Calculated properties

PBE+D3(BJ) gives Ga2 Se1 Te1 [P-3m1, #164] (-2% biaxial strain in the (0001) plane) a computed smallest direct gap of 0.790 eV. As measured, GaTe0.5Se0.5 (alloy, monoclinic, C2/m) has a band gap of 1.8 eV (nanostructure, photoluminescence).
MACE-MPA-0 (machine-learned potential) predicts that K1 Na1 O1 [F-43m, #216] has an elastic constant C11 of 73.98 GPa, an elastic constant C12 of 11.39 GPa and an elastic constant C44 of -3.27 GPa.
r2SCAN gives Hf1 O6 Sr2 Zr1 [Fm-3m, #225] a computed smallest direct gap of 4.075 eV.
PBEsol predicts that PbSnHf2O6 [P4/mmm] has a volume of 13.8 Å³ per atom.